First-principles data

AgZnBi intermetallic [C2/m, no. 12]
functional: DFT (PBEsol)
mean atomic volume: 21.8 Å³/atom

titanium gallium nitride Ti6Ga2N [Fm-3m, no. 225]
functional: optB88-vdW
mean atomic volume: 15.0 Å³/atom

tantalum dioxide [P21/c, no. 14]
functional: r2SCAN meta-GGA
mean atomic volume: 11.7 Å³/atom
measured: TaO2 (I41/a): volume 11.31 Å³/atom (diffraction)

IrRh6In intermetallic [P4/mmm, no. 123], +1.5% uniaxial strain along [001]
functional: r2SCAN meta-GGA
mean atomic volume: 14.6 Å³/atom

Ca3ScNSb2 [Immm]
functional: MACE-MPA-0 (machine-learned potential)
mean atomic volume: 24.5 Å³/atom

Ta2GaC MAX phase, +1% biaxial strain in the (0001) plane
functional: BLYP
mean atomic volume: 15.1 Å³/atom

U2Ru3Al [P63/mmc]
functional: DFT (PBEsol)
mean atomic volume: 16.4 Å³/atom

In3As2Sb [Immm, no. 71], +2% biaxial strain in the (001) plane
functional: DFT (PBEsol)
mean atomic volume: 24.7 Å³/atom